compound; space group; method; theoretical electronic band gap [eV]; experimental value
MgNiIn4Al4F30; P-1; HSE; 2.11; -
tetragonal HfPd₂; #139; r²SCAN; 0.00; -
monoclinic Be₂F₆Mg; #15; HSEsol; 9.68; -
orthorhombic AlCu₂LiMgTe₄; #62; HSE; 1.93; -
monoclinic FeIrP₆; #12; r²SCAN; 0.00; -
V5Re4S; Cmcm; r²SCAN; 0.00; -
tetragonal InLa₅Se₄; #87; r2SCAN+rVV10; 0.00; -
CuB2O4; Pccn; r²SCAN; 1.48; CuB2O4 (I-42d): optical gap 4.0 eV (roughly, the edge of charge-transfer absorption, at an unstated temperature)
monoclinic Nb₅SbSe₃; #8; HSE; 0.00; -
rhombohedral S₃₂V₁₇; #160; r²SCAN; 0.28; -
monoclinic F₇GaPd; #15; r2SCAN+rVV10; 0.71; -
LiAgCdSiS4; I-4; HSE; 3.16; -